Calculated properties

[HSE06+D3(BJ)] CuAgIrBr6 (R3): largest atomic spin magnetic moment = 0.358 Bohr magnetons
[PET-OMat-S (machine-learned potential)] orthorhombic Cu2GeSe3 (copper germanium selenide) (Cmc21), -1.5% biaxial strain in the (010) plane: cell volume per atom = 22 Å³ per atom [experimental value: unstrained Cu2GeSe3 (Cc): volume = 21.48 Å³/atom (293 K, diffraction)]
[PET-MAD-S 1.6 (machine-learned potential)] RaSr2RhO5 (Immm): min. optical phonon freq. at Γ (imag. as negative) = -161.7 1/cm
[PBEsol] hexagonal Sc3BN4 (P-6m2): cell volume per atom = 12 Å³ per atom
[r²SCAN-L] orthorhombic CuSbS (Pmn21) (remark: doubtful: it includes the strain energy of another functional's geometry): formation energy = -0.1 eV/atom
[r2SCAN] hexagonal ordered Mg0.875Zn0.125 (P-6m2), -0.5% uniaxial strain along [1-100]: calculated Eg = 0.0 eV
[SevenNet-l3i5 (machine-learned potential)] MgCoSn2O6 (R3): min. optical phonon freq. at Γ (imag. as negative) = 121.5 1/cm
[HSEsol+SOC] cubic Ti6CoBi (Pm-3), at 6 GPa: density of states within about 0.2 eV of the Fermi energy = 0.473 states/eV per atom
[r2SCAN] rhombohedral Fe5Co2Ni (R3m): formation energy = -0.1 eV/atom
[PBEsol] AgNaZnSiTe4 (I-4), on the lattice of AgCuZnSiTe4: average nearest-neighbour interatomic distance = 2.551 angstrom, mean distance d_avg of the 4 nearest atoms from the Na site = 2.750 angstrom
[SevenNet-l3i5 (machine-learned potential)] tetragonal ScTi2Fe3 (P4/mmm): min. optical phonon freq. at Γ (imag. as negative) = 107.5 1/cm
[SCAN] tetragonal NiGe (nickel germanide) (I4/mmm) (remark: doubtful: it includes the strain energy of another functional's geometry): ΔE relative to P213 = -34.68 meV atom⁻¹